Simulation summary

r2SCAN predicts that VGa12 (No. 204) has a magnetic moment of 0.12 μ_B/atom.
LDA predicts that MoMnAs (No. 129) (remark: not the ground state) has a mean density of states in a window of roughly ±0.2 eV centred on EF of 0.895 states/eV per atom, a spin polarization near the Fermi level of -1.99 %, a maximum site-projected spin moment of 2.482 μB, a magnetocrystalline anisotropy energy (MAE, easy axis positive) of -0.139 meV/atom, a magnetocrystalline anisotropy energy density (positive for an easy axis) of -1.491 MJ/m³ and a local orbital moment on the most magnetic species of 0.043 μB.
Experiment gives WAlO4 (C2/m) at ambient pressure a volume of 9.78 Å³/atom (diffraction). PET-MAD-S 1.6 (machine-learned potential) predicts that WAlO4 (No. 71) (5 GPa) has a V/N of 9.9 Å3/atom.
SCAN+rVV10 predicts that CuAl3As2S2 (No. 115) (remark: doubtful) has an electron band mass of 0.39 m0.
PBEsol gives Pb2FeTaO6 (P4/mmm) (-3.6% biaxial strain in the (110) plane, other dimensions held) (remark: not the ground state) a magnetic moment of 0.25 μ_B/atom.
PBEsol+DMFT predicts that Ba2MnMoO6 (No. 123) has a largest long-lived d-shell local moment in the paramagnetic state of 4.103 μB and a maximum short-time (τ = 0) d-shell moment of 4.193 μB.
PBEsol gives MnMo (P4/nmm) (remark: not the ground state) a mean density of states in a window of roughly ±0.2 eV centred on EF of 1.111 states/eV per atom, a mean Fermi speed of 2.806 10⁵ m/s, a spin polarization near the Fermi level of 39.47 % and a maximum site-projected spin moment of 1.480 μB.
r2SCAN+rVV10 predicts that Cu2Se3 (No. 63) (+2.4% (010) biaxial strain, out-of-plane dimension fixed) has an average distance from each atom to its closest neighbor of 2.417 Å, a shortest Cu nearest-neighbour distance of 2.457 Å and a d_max from Cu to its first coordination shell of 2.704 Å.
PET-OMat-S (machine-learned potential) predicts that Mg2ScN (No. 166) (remark: without LO-TO splitting) has a highest optical phonon frequency at Γ of 458 1/cm.
PBEsol gives SrMnP (No. 129) (4.5 GPa) a mean density of states in a window of roughly ±0.2 eV centred on EF of 0.591 states/eV per atom, a spin polarization near the Fermi level of -30.58 %, a GH of 37.29 GPa, an E_VRH of 93.72 GPa, a c11 of 147.5 GPa and a c12 of 70.92 GPa.
EAM (force field) gives TaPd12 (No. 204) a V/N of 16.0 Å3/atom.
r2SCAN predicts that Ta5Mn4Ni (No. 123) (8 GPa) has a lattice constant a of 3.022 Å, a unit-cell edge length c of 15.07 Å, a theoretical density of 14.27 g/cc, an average distance from each atom to its closest neighbor of 2.609 Å, a shortest Ta nearest-neighbour distance of 2.598 Å and a d_max from Ta to its first coordination shell of 2.627 Å.
GFN1-xTB (tight binding) predicts that PbGe2Si5 (No. 25) has a V/N of 24.7 Å3/atom.
PET-OMat-S (machine-learned potential) gives Pd2CuGa (No. 123) a c44 of 72.02 GPa, a νH of 0.333, an isotropic aggregate VP of 4.684 km s⁻¹, a transverse sound velocity vt of the polycrystalline aggregate of 2.345 km s⁻¹ and a Debye temperature ΘD from the average sound velocity of 323.6 K.
PBEsol predicts that InSc2Al4N7 (No. 160) ((0001) in-plane biaxial strain of +1%) has an electron band mass of 0.35 m0.
PBEsol+SOC gives Sc2NiAg (P4/mmm) a mean density of states in a window of roughly ±0.2 eV centred on EF of 0.740 states/eV per atom.
PBEsol+DMFT gives Gd2Rh3Al (No. 166) (5 GPa) a largest long-lived d-shell local moment in the paramagnetic state of 0.019 μB, a maximum short-time (τ = 0) d-shell moment of 1.181 μB and a mass enhancement factor of 1.048.
r2SCAN+D3(BJ) predicts that Hf5Se9Te (No. 156) ((0001) in-plane biaxial strain of +2%) has a lattice constant a of 3.838 Å, a unit-cell edge length c of 31.04 Å, a theoretical density of 7.260 g/cc, an average distance from each atom to its closest neighbor of 2.692 Å, a shortest Hf nearest-neighbour distance of 2.656 Å and a d_max from Hf to its first coordination shell of 2.877 Å.
optB88-vdW predicts that FeIrZn4 (C2/m) has a magnetic moment of 0.00 μ_B/atom.
optPBE-vdW gives RhNi6Ag (P4/mmm) (on the lattice of RhNi6Cu) a magnetic moment of 0.48 μ_B/atom.
PBEsol gives Sn2Pb2SeTe3 (No. 65) (2 GPa) a V/N of 29.9 Å3/atom.
BEEF-vdW gives RhCuAl3 (No. 107) a V/N of 14.2 Å3/atom.
GW (G₀W₀@r2SCAN) gives Pb5HgS3Te3 (No. 156) a computed band-gap energy of 0.87 eV.
rSCAN predicts that Y3SiC (No. 221) has a computed band-gap energy of 0.00 eV.
HSE06 gives Sr2LuAsO6 (No. 12) (cell parameters taken from Sr2LuSbO6) a computed lowest direct bandgap of 4.468 eV.
AM05 gives Sr3Ru2O7 (I4/mmm) (-2.4% biaxial strain in the (001) plane) a mean density of states in a window of roughly ±0.4 eV centred on EF of 0.620 states/eV per atom and a maximum site-projected spin moment of 0.001 μB.
LDA predicts that InBi2Se4 (No. 166) has an enthalpy of formation of -0.37 eV atom⁻¹.
HSE06+D3(BJ) gives Si2HCl5 (P21/c) an electron band mass of 2.00 m0.
SCAN+rVV10 gives BaSrCa4O6 (C2/m) (remark: doubtful: it includes the strain energy of another functional's geometry) an enthalpy of formation of -3.15 eV atom⁻¹.
HSE06 gives Au5Sn (No. 155) (+3% [0001]/[1-100] shear strain) a mean density of states in a window of roughly ±0.2 eV centred on EF of 0.222 states/eV per atom.
vdW-DF-cx predicts that Pb2Zn2S3Te (Amm2) (at 3 GPa) (remark: doubtful: the gap is so narrow that the bands may be crossed or inverted) has a computed lowest direct bandgap of 0.593 eV.
HSE06 gives Y4SnSbS2 (No. 10) a computed band-gap energy of 0.00 eV.